DFT results

Q: What does PET-OMAD-S (machine-learned potential) give for a 2D form of BiGeSbTe4?
A: The lowest q = 0 optical phonon frequency ν_opt (minus sign if imaginary) is 31.46 cm⁻¹.

Q: What does PBEsol give for GeSi3Sn [R3m, No. 160]?
A: The volume per atom is 23.2 Å^3/atom.

Task: estimate the PBE result for BF4InS [F-43m, No. 216] (constrained to the InBSeF4 lattice) (remark: doubtful).
Answer: electronic density of states near the Fermi level (within about 0.2 eV) 0.129 states/eV per atom

Task: estimate the WC result for AgSn [P63/mmc] (remark: doubtful).
Answer: average Fermi velocity 10.93 10⁵ m/s

Task: estimate the r2SCAN result for eta-Hf3N2 [R-3m] (-2% biaxial strain in the (0001) plane).
Answer: strain along the (0001) plane normal 1.218 %

Task: estimate the PBEsol result for BiTl [Pm-3m, No. 221].
Answer: calculated band gap 0.00 eV

Q: What does PBEsol give for HfO2 [Pca21] (+2.4% biaxial strain in the (010) plane)?
A: The volume per atom is 11.2 Å^3/atom.
Measurements on unstrained HfO2 (P21/c) find a volume of 11.53 Å³/atom (diffraction).

Q: What does revTPSS give for Pb2SSe [P4/mmm, No. 123]?
A: The volume per atom is 28.0 Å^3/atom.

Task: estimate the PBE result for BRe3 [Cmcm, No. 63].
Answer: largest B–ligand distance in the first coordination shell 2.247 Å

Task: estimate the GLLB-SC result for cubic antiperovskite BiCa3N.
Answer: electron effective mass m* 0.23 m_0

Task: estimate the PBEsol result for AgNaO [P4/nmm, No. 129] (remark: without LO-TO splitting).
Answer: highest phonon wavenumber at q = 0 (without LO–TO splitting) 377 cm⁻¹

Task: estimate the PBEsol result for Sr2TiPbO6 [P4/mmm].
Answer: electron effective mass m* 0.17 m_0

Task: estimate the PBE result for NTa [P6_3/mmc, No. 194] (biaxially strained by -0.5% in the (11-20) plane).
Answer: calculated band gap 0.00 eV
When unstrained NTa (ε, hexagonal, P-62m) is measured, the band gap is 0 eV (a metal, no gap).

Task: estimate the PBEsol result for ZrO2 [P42/nmc].
Answer: modulus of rigidity (Hill average) 76.84 GPa, modulus of elasticity (Hill average) 203.2 GPa, C11 372.6 GPa, C12 223.3 GPa and C13 65.34 GPa
Experimentally, ZrO2 (P42/nmc) has a Young's modulus of 210 GPa (tetragonal, ceramic, Y2O3-stabilised (Y-TZP)). Experimentally, ZrO2 (monoclinic, P21/c) has a shear modulus of 96 GPa (polycrystal, 298 K).

Q: What does BLYP give for Mg2SSe [P3m1] (at 2 GPa)?
A: The volume per atom is 25.1 Å^3/atom.

Q: What does PBE give for As2Fe4Hf [P4_2/mnm, No. 136]?
A: The ΔHf is -0.34 eV/atom.

Q: What does HSE06 give for a 2D form of Bi4S3Te3 (ε_biax = +2.4% in plane)?
A: The IP is 6.00 eV.

Task: estimate the GFN1-xTB (tight binding) result for BGa2InN4 [Cm, No. 8] (under 20 GPa pressure).
Answer: volume per atom 10.4 Å^3/atom

Task: estimate the HSE06@PBE result for wurtzite AlN [P63mc] (+1.5% uniaxial strain along [11-20]).
Answer: calculated minimum direct energy gap 5.422 eV
Measurements on unstrained AlN (wurtzite, P63mc) find a band gap of 6.1 eV (single crystal, 1.7 K, optical reflectance plus estimated exciton binding energy).

Task: estimate the r2SCAN result for GeO4Si [I4_1/amd, No. 141] (constrained to the HfSiO4 lattice).
Answer: hole effective mass mh* harmonically averaged over directions 2.280 m_0

Task: estimate the PBE result for C2HfSi [P6_3mc, No. 186].
Answer: hole effective mass mh* harmonically averaged over directions 1.347 m_0

Task: estimate the MACE-MPA-0 (machine-learned potential) result for MnFe2Pd3Ni6 [Pm] (-0.75% uniaxial strain along [001]).
Answer: volume per atom 12.5 Å^3/atom

Task: estimate the PBEsol result for Al4BGaN6 [P3m1, No. 156].
Answer: volume per atom 9.9 Å^3/atom

Task: estimate the LDA result for ReS4Sn [P-6m2, No. 187] (remark: doubtful: it includes the strain energy of another functional's geometry).
Answer: ΔHf -0.26 eV/atom

Q: What does LDA give for CaO6PbTi2 [P4mm, No. 99] (under uniaxial strain of -2.4% in the [110] direction)?
A: The energy relative to the unstrained structure is 5.118 meV/atom and the σ (uniaxial, tension positive) is -5.700 GPa.

Task: estimate the WC result for CCu2N2 [I4/mmm, No. 139].
Answer: C13 110.7 GPa, C33 230.4 GPa, C44 16.69 GPa, isotropic Poisson ratio (VRH) 0.401, longitudinal sound speed in the polycrystalline material 5.682 km/s and transverse wave speed cT in a polycrystalline solid 2.306 km/s

Q: What does rev-vdW-DF2 give for CdI2-type FeI2 (biaxially strained by -1.5% in the (0001) plane)?
A: The strain along the (0001) plane normal is 0.903 %.

Q: What does rigid-ion Morse (force field) give for rhombohedral BaTiO3 [R3m] (remark: doubtful)?
A: The lowest q = 0 optical phonon frequency ν_opt (minus sign if imaginary) is 191.7 cm⁻¹.

Q: What does SevenNet-0 (machine-learned potential) give for BiCa2NbO6 [P4/mmm, No. 123]?
A: The lowest q = 0 optical phonon frequency ν_opt (minus sign if imaginary) is -228.1 cm⁻¹.

Task: estimate the PET-OMat-S (machine-learned potential) result for HfNi6Zr [P-6m2, No. 187].
Answer: volume per atom 13.0 Å^3/atom

Task: estimate the PBEsol result for C2TaW [P4/mmm, No. 123].
Answer: electronic density of states near the Fermi level (within about 0.2 eV) 0.408 states/eV per atom and average Fermi velocity 8.158 10⁵ m/s

Task: estimate the PET-OMat-S (machine-learned potential) result for Hg4SSe2Te [Cm, No. 8] (remark: without LO-TO splitting).
Answer: highest phonon wavenumber at q = 0 (without LO–TO splitting) 327 cm⁻¹